Within r²SCAN+rVV10, BaNdGaO4 [P212121] (remark: 4f moments left out) is found to have a net magnetic moment μ of 0.00 μB/atom.

Within r²SCAN with independent particles and HSE06's gap, BaGa₂GeSe₆ (BGGSe) [P1] is found to have a νd of 8.93, a variation of the optical absorption onset with polarisation of 0.20 eV, an ε∞ (IPA) of 6.39, a maximum theoretical power conversion efficiency (PCE) of a solar absorber layer 500 nm thick of 5.1 % and a linear absorption coefficient at a wavelength of 589 nm of 0.00 per μm.

Within r²SCAN+rVV10, the Ca2 Ga2 H2 O8 Si1(100) surface [I4̄2m] is found to have an IP of 5.97 eV.

Within r²SCAN, perovskite PbRuO₃ [Pnma] is found to have a mass density of 9.56 g cm⁻³, a formation energy with respect to competing phases of 103 meV atom⁻¹, an atomization energy per atom of 4.66 eV per atom and a density of states at the Fermi energy of 0.27 per eV per atom.

Within r²SCAN+U, Ba1 Cu1 O4 [P1̄] is found to have a largest atomic magnetic moment of 0.33 Bohr magnetons and a μ_0M_s of 0.00 T.

The (100) surface of Tl2Mn3F8 [C2/m] was studied in r²SCAN+U, where its IP equals 4.87 eV.

Within r²SCAN, N3 O2 Zr8 [R3̄m] is found to have a mass density of 6.91 g cm⁻³, a formation energy with respect to competing phases of 106 meV atom⁻¹, an atomization energy per atom of 6.79 eV per atom and a density of states at the Fermi energy of 0.46 per eV per atom.

Within Meep, on r²SCAN with the gap of HSE06, Ba4Zr3TiO12 [P4/mmm] is found to have a zone efficiency of a planar lens at 532 nm of 35 %.

Within HSE, In6 O12 W1 [R3̄] is found to have a volume per atom of 12.3 Å^3/atom. When it is measured, the volume is 12.19 Å³/atom (diffraction).

Ag2 Ge1 Hg1 S4 [Pc] was studied in r²SCAN, where its mass density equals 5.53 g cm⁻³, its formation energy with respect to competing phases equals -9 meV atom⁻¹ and its atomization energy per atom equals 3.04 eV per atom. In the lab, Ag2 Ge1 Hg1 S4 (orthorhombic) shows a density of 5.629 g/cm³ (calculated from X-ray cell).

Within G₀W₀@r²SCAN, before the exciton, TlThF5 [P21/c] is found to have a one-shot GW bandgap before subtracting the exciton binding energy of 7.73 eV.

Within HSE, BaGa2Se4 [Cccm] is found to have a calculated VBM–CBM gap of 2.81 eV.

Within r²SCAN, Cu4 Ho3 Sn4 [Immm] (remark: 4f moments left out) is found to have a net magnetic moment μ of 0.00 μB/atom.

Within r²SCAN, Ir3Se8 [R-3] is found to have a ρph(300 K) along the best-conducting direction (r2SCAN) of 122.33 uOhm cm, a ratio of the largest to the smallest principal resistivity calculated with r2SCAN of 7.08, a ρph(77 K) from Ziman's formula with r2SCAN of 33.49 uOhm cm, a phonon-limited temperature coefficient of resistivity α (r2SCAN, 300 K) of 0.349 % per K, a Drude relaxation time at 300 K (r2SCAN) of 5.9 fs and a ħω_p (r²SCAN) of 2.19 eV.

AgCuHgSiS4 [I-4] was studied in r²SCAN+rVV10, where its enthalpy of formation equals -0.45 eV per atom.

Within Boltzmann equation in r²SCAN, Ca2Ti3O8 [C2/m] is found to have a ratio of coherence conductivity κc to total lattice thermal conductivity κL at 300 K (BTE with the r2SCAN functional) of 25.05 %, a ratio of maximum to minimum directional lattice thermal conductivity at 300 K from the Boltzmann transport equation with the r2SCAN functional of 1.31, a r2SCAN BTE phonon thermal conductivity κph in the direction of poorest heat conduction at 300 K of 2.79 W m⁻¹ K⁻¹, an average phonon linewidth-to-frequency ratio at 300 K from the Boltzmann transport equation with r2SCAN of 7.22 % and an orientationally averaged κ_lat at 300 K from r2SCAN of 3.19 W m⁻¹ K⁻¹.